C2H6F3NOSi (P21/c): calculated and measured properties

Volume. Calculations give 9.55 Å³/atom with r2SCAN+rVV10. Experiment gives 10.52 Å³/atom (133 K, diffraction).